Calculated properties

DFT-PBEsol gives cubic cesium hexabromoselenate(IV) (Fm-3m, cubic) (remark: without LO-TO splitting) a highest zone-center phonon of 218 cm⁻¹. SevenNet-0 (machine-learned potential) predicts that hexagonal Zr3Co3Ge2Si (P-6, hexagonal) (remark: without LO-TO splitting) has a highest zone-center phonon of 319 cm⁻¹. DFT-PBE gives TiSi2O6 (C222) (-1.6% uniaxial strain along [010]) (remark: without LO-TO splitting) a highest zone-center phonon of 1131 cm⁻¹. PET-OMat-S (machine-learned potential) gives cubic Ni2AgTe4 (Fd-3m, cubic) (remark: without LO-TO splitting) a highest zone-center phonon of 217 cm⁻¹. SevenNet-0 (machine-learned potential) gives rhombohedral FeBi2SnO6 (R3, rhombohedral) (remark: without LO-TO splitting) a highest zone-center phonon of 597 cm⁻¹. DFT-PBE predicts that cubic YTiO3 (Pm-3m, cubic) (remark: without LO-TO splitting) has a highest zone-center phonon of 669 cm⁻¹. Measurements on YTiO3 (Pnma) find a highest zone-centre phonon of 650 cm⁻¹ (single crystal, 80 K, polarized Raman scattering). MACE-MPA-0 (machine-learned potential) predicts that Ru3Al (Fm-3m) (remark: without LO-TO splitting) has a highest zone-center phonon of 251 cm⁻¹. Stillinger-Weber (force field) predicts that trigonal CdHgZn2S4 (P3m1, trigonal) (remark: without LO-TO splitting) has a highest zone-center phonon of 449 cm⁻¹. PET-OMat-S (machine-learned potential) predicts that tetragonal Y2MnAlO6 (P4/mmm, tetragonal) (remark: without LO-TO splitting) has a highest zone-center phonon of 770 cm⁻¹. DFT-PBE predicts that trigonal ordered In0.5Ga0.5P (P3m1, trigonal) (under biaxial strain of +1.6% in the (0001) plane) (remark: without LO-TO splitting) has a highest zone-center phonon of 333 cm⁻¹. Experiment gives unstrained In0.5Ga0.5P (alloy, F-43m) a highest zone-centre phonon of 372 cm⁻¹ (infrared transmission). PET-OMAD-S (machine-learned potential) gives trigonal TlAlPAs (P3m1, trigonal) (constrained to the InAlPAs lattice) (remark: without LO-TO splitting) a highest zone-center phonon of 388 cm⁻¹. DFT-PBE gives rhombohedral MoRh (R-3m, rhombohedral) (under biaxial strain of -1% in the (0001) plane) (remark: without LO-TO splitting) a highest zone-center phonon of 186 cm⁻¹. PET-OMat-S (machine-learned potential) predicts that orthorhombic MoCr2Sn6 (C222, orthorhombic) (remark: not the ground state; without LO-TO splitting) has a highest zone-center phonon of 176 cm⁻¹. DFT-PBEsol predicts that cubic ordered Mg0.75Zn0.25O (Pm-3m, cubic) (+2.4% strain along the [111] axis, no transverse cell relaxation) (remark: without LO-TO splitting) has a highest zone-center phonon of 501 cm⁻¹. DFT-PBE predicts that TaMo (Pm-3m) (+1% biaxial strain in the (111) plane) (remark: without LO-TO splitting) has a highest zone-center phonon of 221 cm⁻¹. DFT-PBE gives a sheet of BiSc3Se2Te4 (remark: without LO-TO splitting) a highest zone-center phonon of 247 cm⁻¹. SevenNet-0 (machine-learned potential) predicts that BaAl2SnO6 (R32) (remark: without LO-TO splitting) has a highest zone-center phonon of 723 cm⁻¹. DFT (LDA) gives cubic Cs2TlBiF6 (Fm-3m, cubic) (remark: without LO-TO splitting) a highest zone-center phonon of 470 cm⁻¹. PET-OMat-S (machine-learned potential) gives tetragonal MnFeCo6 (P4/mmm, tetragonal) (remark: without LO-TO splitting) a highest zone-center phonon of 276 cm⁻¹. PET-OMat-S (machine-learned potential) gives orthorhombic YHfNbAl (Pmm2, orthorhombic) (remark: without LO-TO splitting) a highest zone-center phonon of 267 cm⁻¹. DFT-PBE gives NbAl5 (P6322) (remark: without LO-TO splitting) a highest zone-center phonon of 358 cm⁻¹. PET-OMat-S (machine-learned potential) gives YSc7N8 (P4/mmm) (remark: without LO-TO splitting) a highest zone-center phonon of 616 cm⁻¹. EDIP (force field) gives 2H-carborundum (P63mc, hexagonal) (-0.5% uniaxial strain parallel to [11-20]) (remark: without LO-TO splitting) a highest zone-center phonon of 1096 cm⁻¹. Experimentally, unstrained SiC (3C (zinc blende), F-43m) has a highest zone-centre phonon of 797.5 cm⁻¹ (292 K, FTIR reflectance). DFT (LDA) predicts that rhombohedral MgPbSSe (R3m, rhombohedral) (remark: without LO-TO splitting) has a highest zone-center phonon of 241 cm⁻¹.